{"formula": "KV4O10", "sg": "Cmcm", "experimental value": "volume 13.26 Å³/atom (diffraction)", "xc": "BEEF-vdW", "volume [Å³ per atom]": 14.4}
{"formula": "Cs2W3O12Te", "sg": "P63", "experimental value": "volume 16.03 Å³/atom (296 K, diffraction)", "xc": "HSE06+D3", "volume [Å³ per atom]": 15.7}
{"formula": "B2 AuY", "sg": "Pm-3m", "experimental value": "volume 22.54 Å³/atom (diffraction)", "xc": "vdW-DF2", "volume [Å³ per atom]": 25.2}
{"formula": "Bi-I", "experimental value": "volume 35.07 Å³/atom (78 K, diffraction)", "xc": "r2SCAN+D4", "volume [Å³ per atom]": 35.9}
{"formula": "cubic ZrBaO3", "sg": "Pm-3m", "experimental value": "volume 14.73 Å³/atom (diffraction)", "xc": "DFT-PBEsol", "volume [Å³ per atom]": 14.6}
{"formula": "InBiBa2Se5", "sg": "Cmc21", "experimental value": "volume 30.29 Å³/atom (293 K, diffraction)", "xc": "BLYP", "volume [Å³ per atom]": 33.9}
{"formula": "Cs2In2Te6O16", "sg": "P-1", "experimental value": "volume 17.95 Å³/atom (298 K, diffraction)", "xc": "LAK", "volume [Å³ per atom]": 18.7}
{"formula": "NbI5", "sg": "P-1", "experimental value": "volume 37.95 Å³/atom (diffraction)", "xc": "PBE0", "volume [Å³ per atom]": 46.0}
{"formula": "AgPd(IO3)3", "sg": "P-1", "experimental value": "volume 15.61 Å³/atom (173 K, diffraction)", "xc": "RPBE", "remark": "it relaxed far from the starting structure", "volume [Å³ per atom]": 21.1}
{"formula": "AlAs", "experimental value": "volume 22.67 Å³/atom (diffraction)", "xc": "PBEsol, at 300 K with vibrations, on the crystal relaxed again in that", "volume [Å³ per atom]": 23.0}
{"formula": "AlPd2", "sg": "Pnma", "xc": "vdW-DF-cx", "volume [Å³ per atom]": 14.2}
{"formula": "CrYO4", "sg": "I41/amd", "experimental value": "volume 13.17 Å³/atom (diffraction)", "xc": "PBEsol, at 300 K with vibrations, on the crystal relaxed again in that", "volume [Å³ per atom]": 13.1}
{"formula": "CdDyCsSe3", "sg": "Cmcm", "experimental value": "volume 31.00 Å³/atom (153 K, diffraction)", "xc": "HSEsol", "volume [Å³ per atom]": 30.7}
{"formula": "monoclinic WO3", "sg": "P21/c", "experimental value": "volume 13.22 Å³/atom (diffraction)", "xc": "DFT (LDA)", "volume [Å³ per atom]": 13.0}
{"formula": "Cr5Ge3", "sg": "I4/mcm", "xc": "revPBE+D3", "volume [Å³ per atom]": 12.3}
{"formula": "CsGeB3O7", "sg": "Pna21", "experimental value": "volume 13.69 Å³/atom (293 K, diffraction)", "xc": "DFT-PBE", "volume [Å³ per atom]": 14.7}
{"formula": "chrysoberyl (Al2BeO4)", "experimental value": "volume 8.14 Å³/atom (diffraction)", "xc": "r2SCAN+D4", "volume [Å³ per atom]": 8.1}
{"formula": "Na2MnGe2Se6", "sg": "I4/mcm", "experimental value": "volume 26.19 Å³/atom (153 K, diffraction)", "xc": "DFT-HSE06", "volume [Å³ per atom]": 28.3}
{"formula": "CaTa4O11", "sg": "P6322", "experimental value": "volume 12.81 Å³/atom (diffraction)", "xc": "rVV10", "volume [Å³ per atom]": 13.3}
{"formula": "Nowotny–Juza ZnLiN", "experimental value": "volume 9.67 Å³/atom (diffraction)", "xc": "DFT-PBEsol", "volume [Å³ per atom]": 9.5}
{"formula": "alpha-Li2O", "experimental value": "volume 8.23 Å³/atom (diffraction)", "xc": "B3LYP", "volume [Å³ per atom]": 8.0}
{"formula": "In2Te3", "sg": "Imm2", "experimental value": "In2Te3 (F-43m): volume 35.18 Å³/atom (diffraction)", "xc": "B3LYP", "volume [Å³ per atom]": 40.8}
{"formula": "Hf3Si2", "sg": "P4/mbm", "xc": "RPBE", "volume [Å³ per atom]": 18.5}
{"formula": "PdSe", "sg": "P42/mbc", "experimental value": "volume 19.50 Å³/atom (153 K, diffraction)", "xc": "DFT-HSE06", "volume [Å³ per atom]": 19.9}